{"compound": "Ag4BaSb2", "space_group": "R-3m, No. 166", "method": "hybrid DFT (HSE06)", "bulk modulus K [GPa]": 52}
{"compound": "CuLa2Pt", "space_group": "Amm2, No. 38", "method": "MACE-MPA-0 (machine-learned potential)", "bulk modulus K [GPa]": 57}
{"compound": "AgSe2Tl", "space_group": "R-3m, No. 166", "method": "PBEsol+D3(BJ)", "N(E) within ~0.2 eV of EF [states/eV per atom]": 0.587, "average vF [10⁵ m/s]": 5.935}
{"compound": "GeSc2Te4", "space_group": "R3m, No. 160", "method": "DFT (r2SCAN)", "computed band gap [eV]": 0.0}
{"compound": "IrRuSc2", "space_group": "Fm-3m, No. 225", "system": "on the lattice of Sc2RuCo", "method": "vdW-DF3-opt1", "computed band gap [eV]": 0.0}
{"compound": "S3Se5W4", "space_group": "P3m1, No. 156", "system": "+2.4% biaxial strain in the (0001) plane, other dimensions held", "method": "r2SCAN+D3(BJ)", "strain energy Es [meV per atom]": 18.10, "average in-plane normal stress (+ tensile, − compressive) [GPa]": 5.905}
{"compound": "Ba2MgP2", "space_group": "Cmc21, No. 36", "method": "hybrid DFT (HSE06)", "computed band gap [eV]": 1.6}
{"compound": "Fe7Al2", "space_group": "P-3m1", "method": "MACE-MPA-0 (machine-learned potential)", "atomic volume [A^3/atom]": 12}
{"compound": "Rh9TiV2", "space_group": "P-3m1, No. 164", "method": "DFT (r2SCAN)", "crystallographic density Dx [g cm⁻³]": 10.95, "average nearest-neighbour interatomic distance [Å]": 2.662, "unit-cell parameter a [Å]": 5.358, "c-axis length [Å]": 6.563, "mean bond length at the Ti site for 12-fold coordination [Å]": 2.691, "mean bond length at the V site for 12-fold coordination [Å]": 2.673}
{"compound": "Cu2EuSn2", "space_group": "C2/m, No. 12", "method": "MACE-MPA-0 (machine-learned potential)", "atomic volume [A^3/atom]": 22}
{"compound": "TiV", "space_group": "Imma, No. 74", "method": "hybrid DFT (HSE06)", "computed band gap [eV]": 0.0}
{"compound": "Mg2NSc6", "space_group": "Fm-3m, No. 225", "method": "DFT (PBEsol)", "formation energy [eV atom⁻¹]": -0.5}
{"compound": "AsCa2MgN", "space_group": "P4/mmm, No. 123", "method": "DFT (r2SCAN)", "crystallographic density Dx [g cm⁻³]": 3.338, "average nearest-neighbour interatomic distance [Å]": 2.430, "unit-cell parameter a [Å]": 4.807, "c-axis length [Å]": 4.164, "mean distance between the arsenic site and the 12 closest atoms [Å]": 3.253}
{"compound": "3C-SiC", "space_group": "F-43m", "system": "+1% biaxial strain in the (111) plane", "method": "GFN1-xTB (tight binding)", "atomic volume [A^3/atom]": 11, "measured": "unstrained SiC (F-43m): volume 10.35 Å³/atom (diffraction)"}
{"compound": "In2SSe", "space_group": "R3m, No. 160", "system": "on the lattice of Y2SeS", "method": "DFT (r2SCAN)", "lowest optical-branch frequency at the BZ center (negative for an imaginary mode) [cm-1]": 72.06}
{"compound": "Sr2CaInO", "space_group": "P4/mmm", "method": "WC", "lowest optical-branch frequency at the BZ center (negative for an imaginary mode) [cm-1]": 78.39}
{"compound": "hexagonal Si2W", "method": "N12", "remark": "without LO-TO splitting", "maximum zone-center phonon frequency (no LO-TO splitting) [cm-1]": 421, "measured": "Si2W (I4/mmm): highest zone-centre phonon 450 cm⁻¹ (film, Raman scattering)"}
{"compound": "S2Se3TeV3", "space_group": "Cm, No. 8", "method": "rVV10", "atomic volume [A^3/atom]": 21}
{"compound": "CsH4N2Rb", "space_group": "Pm, No. 6", "system": "+1.5% biaxial strain in the (001) plane", "method": "DFT (r2SCAN)", "strain energy Es [meV per atom]": 0.503, "average in-plane normal stress (+ tensile, − compressive) [GPa]": 0.316}
{"compound": "L12 HfPt3", "space_group": "Pm-3m", "method": "DFT (PBEsol)", "EPC constant λ": 0.031, "average distance an electron travels between collisions at 300 K [nm]": 124.9}
{"compound": "Ba2NaSr", "space_group": "Pmmm, No. 47", "method": "DFT (PBEsol)", "atomic volume [A^3/atom]": 52}
{"compound": "Cu4S3TeTi", "space_group": "Cm, No. 8", "method": "DFT (PBEsol)", "G_Hill [GPa]": 37.71, "E_VRH [GPa]": 98.09, "maximum phonon frequency at Γ (simulation cell) [cm-1]": 454.6, "mixing energy relative to Cu4TiS4 and Cu4TiTe4 in the I-42m structure [meV per atom]": 17.22, "Poisson's ratio (Voigt–Reuss–Hill average)": 0.300, "longitudinal sound velocity vl (polycrystalline) [km/s]": 4.962}
{"compound": "BaBrPSr", "space_group": "R3m, No. 160", "method": "DFT (r2SCAN)", "remark": "doubtful", "hole effective mass mh* harmonically averaged over directions [m_e]": 2.026}
{"compound": "H2ILu", "space_group": "R-3m, No. 166", "method": "optPBE-vdW", "atomic volume [A^3/atom]": 17}